- CSe (space group No. 62), pressurized to 1.5 GPa: HSE06+D3 calculated smallest direct gap 3.348 eV
- GeSiCSn (space group No. 156): MACE-MPA-0 (machine-learned potential) lowest optical phonon at the zone centre (negative if imaginary) 81.94 cm⁻¹
- HgAgPO4 (space group No. 7): SevenNet-l3i5+D3(BJ) (machine-learned potential) (remark: doubtful: it relaxed to a cell whose proportions differ from the given one's by over 8%) lowest optical phonon at the zone centre (negative if imaginary) 25.51 cm⁻¹
- HgCaAsCl (space group No. 166): PET-OMAD-S+D3(BJ) (machine-learned potential) (remark: without LO-TO splitting) highest zone-center phonon 238 cm⁻¹
- NbV2ZrN4 (space group No. 123): SevenNet-0 (machine-learned potential) (remark: not the ground state) lowest optical phonon at the zone centre (negative if imaginary) -52.90 cm⁻¹
- BeK2Cs2As2 (space group No. 166): HISS bulk modulus 15 GPa
- MgSn4Se2Te3 (space group No. 160): MACE-MPA-0 (machine-learned potential) volume 29.7 Å³ per atom
- Y4MoAl3 (space group I4/mmm), on the lattice of Sc4MoAl3: DFT-r2SCAN calculated band gap 0.00 eV
- HfZnN2 (space group No. 156), +4.5% axial strain in the [0001] direction: GLLB-SC calculated smallest direct gap 3.405 eV
- GaTi3N (space group No. 221): DFT-r2SCAN calculated band gap 0.00 eV
- AuSr2P (space group No. 160): PBEsol+D3(BJ) calculated band gap 0.25 eV
- CaNaP (space group No. 129): rSCAN hole mass (harmonic mean over directions) 3.095 m_e
- AuNiPt4 (space group No. 123): EAM (force field) volume 14.6 Å³ per atom
- Zr3ScCd4 (space group I4mm): OFR2 density of states within about 0.2 eV of the Fermi level 0.550 states/eV per atom
- chalcopyrite AgGaSe2 (space group I-42d), +2.4% uniaxial strain along [110]: PET-OMAD-S+D3(BJ) (machine-learned potential) (remark: without LO-TO splitting) highest zone-center phonon 249 cm⁻¹; vs observed: unstrained AgGaSe2 (I-42d): highest zone-centre phonon = 254.8 cm⁻¹ (Raman scattering)
- Al3In5As8 (space group No. 8): DFT-r2SCAN volume 26.2 Å³ per atom
- Ge3Si7 (space group No. 44): SevenNet-l3i5 (machine-learned potential) (remark: without LO-TO splitting) highest zone-center phonon 442 cm⁻¹; vs observed: Ge3Si7 (alloy, Fd-3m): highest zone-centre phonon = 499 cm⁻¹ (film, Raman)
- Ta2NbSi (space group Ama2), +1% biaxial strain in the (010) plane: r²SCAN+rVV10 volume 16.6 Å³ per atom
- SnAl4SiS2 (space group No. 82): DFT (LDA) elastic constant C13 47.89 GPa, elastic constant C33 95.92 GPa, elastic constant C44 41.57 GPa, Poisson's ratio (Hill average) 0.285, longitudinal speed of sound in a polycrystal 6.003 km/s, transverse speed of sound in a polycrystal 3.293 km/s
- Sn2S3Se (space group P-1), +0.8% biaxial strain in the (100) plane: r²SCAN+D3(BJ) lattice constant a 6.459 Å, lattice constant b 7.458 Å, lattice constant c 7.459 Å, density 4.676 g/cm³, mean distance to the nearest neighbour 2.599 Å, shortest distance from Se to its first shell of neighbours 2.690 Å
- RbLa2NaTe4 (space group No. 10): DFT-HSE06 volume 38.6 Å³ per atom
- GaYSc2N4 (space group No. 160): DFT-r2SCAN density 5.420 g/cm³, mean distance to the nearest neighbour 2.245 Å, lattice constant a 3.227 Å, lattice constant c 31.04 Å, mean distance from the Y site to its 6 nearest neighbours 2.355 Å
- In3Sc2Mg (space group No. 10): vdW-DF3-opt1 density of states within about 0.4 eV of the Fermi level 0.634 states/eV per atom
- Mo3Nb (space group No. 131): PET-MAD-S 1.6 (machine-learned potential) shear modulus (Hill average) 73.84 GPa, Young's modulus (Hill average) 196.9 GPa, elastic constant C11 334.4 GPa, elastic constant C12 111.4 GPa, elastic constant C13 136.2 GPa, elastic constant C33 339.3 GPa
- SnSiO4 (space group No. 65): DFT-PBEsol (remark: without LO-TO splitting) highest zone-center phonon 826 cm⁻¹
- wurtzite cadmium sulfide (space group No. 186), +1.5% biaxial strain parallel to (11-20): Stillinger-Weber (force field) energy relative to the unstrained cell 4.583 meV/atom, mean in-plane stress, positive in tension 1.913 GPa
- Ca2AuBi (space group Fm-3m), -1.5% biaxial strain in the (001) plane: DFT-PBEsol volume 25.7 Å³ per atom
- ZrHf2SSe5 (space group P3m1), on the lattice of ZrPt2SSe5: r²SCAN+D3(BJ) (remark: doubtful: the gap is so narrow that the bands may be crossed or inverted) calculated band gap 0.05 eV
- Sn2ZrF8 (space group C2/m): rVV10 (remark: doubtful) electron effective mass 1.20 electron masses
- Zr3TiC (space group Pm-3m): r²SCAN+D3(BJ) density of states within about 0.2 eV of the Fermi level 1.198 states/eV per atom, Drude plasma energy (mean over directions) 3.494 eV, resistivity times mean free path, ρλ (mean over directions) 11.77 10⁻¹⁶ Ω m²
- CuNi (space group No. 141): DFT-r2SCAN resistivity from phonons at 300 K (in the basal plane) 5.843 μΩ cm, resistivity from phonons at 300 K (along c) 8.628 μΩ cm, electron-phonon coupling constant λ 0.094, electrons' mean free path at 300 K 21.69 nm
- calcium gallate (space group No. 63): DFT-PBEsol hole mass (harmonic mean over directions) 1.115 m_e, shear modulus (Hill average) 90.67 GPa, Young's modulus (Hill average) 232.1 GPa, Poisson's ratio (Hill average) 0.280, longitudinal speed of sound in a polycrystal 7.292 km/s